vdW-DF-C09 gives LaScPtNiZn4 (Amm2) a calculated VBM–CBM gap of 0.00 eV.

HSE predicts that Ir4NiCu5 (P3m1) has a calculated VBM–CBM gap of 0.00 eV.

mBEEF predicts that In2S3 (#9) (uniaxial [010] strain of -1.5%) has a calculated VBM–CBM gap of 2.35 eV. Measurements on unstrained In2S3 (beta, tetragonal, I41/amd) find a band gap of 2.0 eV (single crystal, optical absorption).

HSE predicts that Cu2SnTe3 (#8) (ordered variant in Cm) has a calculated VBM–CBM gap of 0.00 eV.

HSE gives InGaB4As6 (#8) (uniaxial [001] strain of -1%) a calculated VBM–CBM gap of 0.85 eV.

DFT-LDA predicts that TiZr2Se3Te3 (#156) has a calculated VBM–CBM gap of 0.00 eV.

HSE predicts that Ba2UAg2S5 (#12) has a calculated VBM–CBM gap of 1.87 eV.

HSE gives CuGe2As3 (Imm2) a calculated VBM–CBM gap of 0.00 eV.

RS-DDH predicts that S (#154) (uniaxial [0001] strain of +1.5%) has a calculated VBM–CBM gap of 3.58 eV. As measured, unstrained S (native sulfur, Fddd) has a band gap of 2.6 eV (approximate).

HSE gives GdBi2O4Cl (#123) ((001) in-plane biaxial strain of -1%) a calculated VBM–CBM gap of 2.48 eV. In the lab, unstrained GdBi2O4Cl (P4/mmm) shows a band gap of 2.34 eV (powder, diffuse reflectance).

HSE gives Co2AlSi2 (P-3m1) (-1% biaxial strain in the (0001) plane) a calculated VBM–CBM gap of 0.00 eV.

HSEsol gives CaNi2AlIn (#119) a calculated VBM–CBM gap of 0.00 eV.

r²SCAN predicts that In4Al2P5As (#156) ((0001) in-plane biaxial strain of +0.8%) has a calculated VBM–CBM gap of 1.23 eV.

SCAN gives AgCu7 (#187) (at 3 GPa) a calculated VBM–CBM gap of 0.00 eV.

GGA-PBEsol gives Au8Ag2InGa (#10) a calculated VBM–CBM gap of 0.00 eV.

HSE predicts that TiHfMn4 (#164) has a calculated VBM–CBM gap of 0.00 eV.

HSE gives Al4N2PAs (#8) a calculated VBM–CBM gap of 0.00 eV.

r²SCAN predicts that CoPt3GeSi3 (#6) ((010) in-plane biaxial strain of -1.6%) has a calculated VBM–CBM gap of 0.00 eV.

HSE06+D3(BJ) gives rhombohedral YOF (R-3m) a calculated VBM–CBM gap of 6.60 eV. When it is measured, the band gap is 7.2 eV (powder).

GGA-PBEsol predicts that CdIn2GeP4 (#121) has a calculated VBM–CBM gap of 0.70 eV.

TM predicts that PdNi5Te6Se2 (#160) has a calculated VBM–CBM gap of 0.00 eV.

DFT-LDA predicts that MgPb4SSe4 (#87) ((001) in-plane biaxial strain of -0.5%) has a calculated VBM–CBM gap of 0.71 eV.

DD-RSH-CAM gives CsScS2 (#194) (at 0.5 GPa) a calculated VBM–CBM gap of 3.27 eV.

LAK predicts that Hf5RhRu4 (#123) has a calculated VBM–CBM gap of 0.00 eV.

r2SCAN+rVV10 gives ZrSnPt2Se8 (C2/m) a calculated VBM–CBM gap of 0.77 eV.

evGW0@r2SCAN gives CsGeSbI6 (#149) a calculated VBM–CBM gap of 3.82 eV.

MS1 gives Mg2AgGaTe3Se (#8) (Cm-ordered, unlike-pair fraction 67%) a calculated VBM–CBM gap of 1.65 eV.

GW (G0W0@PBEsol) gives B2 RuGa ((001) in-plane biaxial strain of -1.5%) a calculated VBM–CBM gap of 0.00 eV.

M05 predicts that MgGa2O4 (#62) has a calculated VBM–CBM gap of 5.75 eV.

rev-vdW-DF2 gives SnPtS2Se2 (#6) (keeping the TiPtS2Se2 lattice) a calculated VBM–CBM gap of 0.37 eV.

r²SCAN gives Sn4S6SeTe (#160) (sheared by +1.8% between the [11-20] and [0001] axes) a calculated VBM–CBM gap of 0.52 eV.

HSE predicts that Ge2SSe (#160) has a calculated VBM–CBM gap of 0.68 eV. As measured, Ge2SSe (alloy, Pnma) has a band gap of 1.28 eV (optical absorption).